Simulation summary

Crystal	Space group	Theory	V/N [Å³ per atom]	experiment
AgAsSe2	R-3m	HSE06 hybrid DFT	21.5	volume 22.54 Å³/atom (diffraction)